Crystal; Symmetry; Case; Theory; Remark; Result; measured
Zr4CoAg; I422, tetragonal; -; MACE-MPA-0 (machine-learned potential); without LO-TO splitting; top optical phonon 208 cm⁻¹; -
FeNbSe4; P2/m, monoclinic; 3 GPa; PBEsol; -; net moment 0.00 μB per atom; -
TaW3Ge2Si6; Cm, monoclinic; -; PET-MAD-S 1.6 (machine-learned potential); -; "shear modulus (Hill average) 156.4 GPa; Young's modulus (Hill average) 364.0 GPa"; -
Al6P5As; P-4m2, tetragonal; -; LDA; -; hole mass (harmonic mean over directions) 0.335 m_e; -
La2AgGaSb4; P-4m2, tetragonal; -; PET-OMAD-S (machine-learned potential); doubtful: it relaxed to a cell whose proportions differ from the given one's by over 8%; energy of formation -0.65 eV per atom; -
TaTi2C2Si; P-6m2, hexagonal; uniaxial [11-20] strain of -0.8%; LAK; -; density of states within about 0.4 eV of the Fermi level 0.350 states/eV per atom; -
ordered GaTe0.5Se0.5; R3m, rhombohedral; -; LDA; without LO-TO splitting; top optical phonon 295 cm⁻¹; -
AuAsSSe; R3m, rhombohedral; 3 GPa; PBEsol; -; mean electron mass 0.21 electron masses; -
strontium magnesium tungstate; Fm-3m, cubic; -; PBE0@PBE; -; computed band gap 5.35 eV; Sr2MgWO6 (I4/m): optical gap 3.6 eV (onset of absorption, approximate)
CsCl-type TiRu; -; -; PBE; -; "density of states within about 0.2 eV of the Fermi level 0.273 states/eV per atom; mean Fermi velocity 6.339 10⁵ m/s"; -
Ge2MoCrTe6; -; sheet; PBEsol; -; computed band gap 0.21 eV; -
MgHfAs2; I-42d, tetragonal; -; rVV10; -; mean electron mass 0.86 electron masses; -
A15 trivanadium silicide; Pm-3n, cubic; -; PBEsol; -; volume 12.6 Å³ per atom; volume 13.24 Å³/atom (diffraction)
ordered InAs0.25Sb0.75; P-4m2, tetragonal; -; PBEsol; -; lowest optical phonon at the zone centre (negative if imaginary) 36.15 cm⁻¹; -
CsO3Cl; R3m, rhombohedral; +0.75% (11-20) biaxial strain; PBE; -; computed band gap 5.39 eV; -
W3S4Se2; -; sheet, +2.4% biaxial strain in its plane; GLLB-SC; -; hole mass (harmonic mean over directions) 1.452 m_e; -
TaNbN2; P-6m2; -; LDA; -; density of states within about 0.2 eV of the Fermi level 0.088 states/eV per atom; -
TaHfN; P4/nmm, tetragonal; -; r²SCAN; -; computed band gap 0.00 eV; -
tungsten; -; -0.5% (110) biaxial strain; SevenNet-l3i5 (machine-learned potential); -; volume 16.2 Å³ per atom; unstrained W (Im-3m): volume 15.85 Å³/atom (298 K, diffraction)
Nb5Mn5Si6; P31m; at 4 GPa; PBE; -; "lattice constant a 7.179 Å; lattice constant c 5.021 Å; density 6.726 g/cm³; mean distance to the nearest neighbour 2.454 Å; shortest distance from Nb to its first shell of neighbours 2.451 Å; longest distance from Nb to its first shell of neighbours 3.212 Å"; -
LaTaO2Se2; R-3m; -; SevenNet-l3i5 (machine-learned potential); -; "elastic constant C44 40.83 GPa; Poisson's ratio (Hill average) 0.366; longitudinal speed of sound in a polycrystal 4.612 km/s; transverse speed of sound in a polycrystal 2.119 km/s; elastic Debye temperature 266.6 K"; -
manganese(II) telluride; P6_3/mmc, hexagonal; strained +0.75% in shear between [0001] and [1-100]; PBEsol; doubtful; density of states within about 0.2 eV of the Fermi level 0.351 states/eV per atom; -
cubic perovskite lead metastannate; -; -; PBEsol; -; volume 13.4 Å³ per atom; PbSnO3 (Fd-3m): volume 15.39 Å³/atom (diffraction)
YCuOS; Pmm2, orthorhombic; +1.6% (001) biaxial strain; MACE-MPA-0 (machine-learned potential); -; volume 17.5 Å³ per atom; -
α-gallium; -; -4.5% (001) biaxial strain; PBEsol; -; "lattice constant a 4.296 Å; density 6.265 g/cm³; mean distance to the nearest neighbour 2.439 Å; shortest distance from Ga to its first shell of neighbours 2.439 Å; strain normal to the (001) plane 4.455 %"; "Ga (A11, Cmce): a = 4.52 Å (293 K, on the paper's own axes); unstrained Ga (face-centred orthorhombic, Cmce): density 5.91 g/cm³ (293 K)"
ordered Mg0.5Zn0.5SiN2; Pc, monoclinic; -; r2SCAN+rVV10; -; mean electron mass 0.35 electron masses; -
CdCl2-type nickel dichloride; R-3m, rhombohedral; -4.5% (0001) biaxial strain; B3LYP; -; net moment 0.67 μB per atom; -
CaCoO3; Pm-3m; -; PBEsol; -; energy of formation -1.80 eV per atom; -
Mg2AsI; R3m, rhombohedral; -; HSE06@PBE; -; computed band gap 1.52 eV; -
Ga3AlO6; R3; -3% biaxial strain in the (0001) plane; PBE; -; strain normal to the (0001) plane 2.026 %; -
MgFeO2; Pmmm, orthorhombic; +1% (001) biaxial strain; PBE; -; "longest distance from O to its first shell of neighbours 2.167 Å; strain normal to the (001) plane -0.871 %"; -
zinc blende gallium(III) nitride; -; -; LAK; -; volume 11.8 Å³ per atom; GaN (P63mc): volume 11.52 Å³/atom (diffraction)